r2SCAN gives WC (I4_1md) an incompressibility of 408 GPa. In experiments on WC (P-6m2), the bulk modulus is 397 GPa (powder, synchrotron XRD in a diamond anvil cell). r2SCAN+rVV10 predicts that tungsten carbide (10-10) deposited on beryllium(0001) has an interface separation energy of 4.29 J m⁻², a shortest interatomic distance across the interface of 1.73 Å and a Φ(WC) − Φ(Be) of 0.0744 eV.